* rutile MnF2 in P42/mnm, on the r2SCAN+U structure: LC-ωPBE calculated band gap 10.35 eV; vs observed: band gap = 9.0 eV (rutile)
* chiolite (Al3F14Na5): vdW-DF-cx formation energy -3.32 eV/atom; vs observed: formation enthalpy = -7580 kJ/mol, or -3.57 eV/atom (298 K, thermochemical tables)
* orthorhombic Sb2Se3 in #62: DFT (PBE) (remark: the highest polar mode's) TO phonon at Γ 220 cm⁻¹
* lead copper oxide PbCu2O2 in #15: B3LYP calculated band gap 2.48 eV; vs observed: band gap = 1.7 eV (powder, optical measurement)
* Si: rVV10 calculated least direct gap 2.58 eV; vs observed: smallest direct gap = 3.4 eV (298 K, at Γ)
* B2 GaRh in #221: vdW-DF-cx lattice constant a 3.003 Å; vs observed: a = 3.01 Å (CsCl type)
* indium iodide InI in #63: PBE0 static dielectric constant 40.4; vs observed: static permittivity = 25.7
* AuITe in #14: vdW-DF2 calculated least direct gap 0.75 eV; vs observed: optical gap = 0.9 eV (approximate value, spectral reflectance)